Calculated properties

## InGa3Se3S in P3m1
vdW-DF-C09 results
calculated widest gap near the Fermi level: 0.541 eV
calculated gap between filled and empty levels: 0.541 eV

## InSe in R3m, two-dimensional structure, 1L
PBEsol+D3 results
electron affinity: 4.39 eV
expt.: InSe (layered, R3m): electron affinity 4.45 eV (few layers)

## InGaAlAs3 in Imm2, (010) surface, 4.2 Å film
HSE06@PBE results
electron affinity: 3.59 eV

## GaAl2N3 in Cm, neutral N vacancy (site 1 of 6), 36-atom cell
r²SCAN results
net spin moment of the cell: 0.999 μB
largest spin moment on one atom: 0.157 μB

## AlBN2 in P3m1, neutral B monovacancy (V_B) (site 2 of 2), -2% biaxial strain in the (0001) plane of the ordered structure, 32-atom supercell, referenced to the pure elements
PBEsol+D3(BJ) results
formation energy: 7.46 eV

## Pb2S3SeSn2 in P4/mmm
GGA-PBE results
formation energy: -0.45 eV per atom

## ZrTiN2 in R-3m, (11-20) surface, 9.3 Å film
GGA-PBEsol results
remark: doubtful
density of states within about 0.2 eV of the Fermi level: 0.343 states/eV per atom

## CoCu2Ti in Pmmm
LDA results
density of states within about 0.2 eV of the Fermi level: 0.673 states/eV per atom
mean Fermi velocity: 3.029 10⁵ m/s
spin polarisation near the Fermi level: -18.72 %
largest spin moment on one atom: 0.332 μB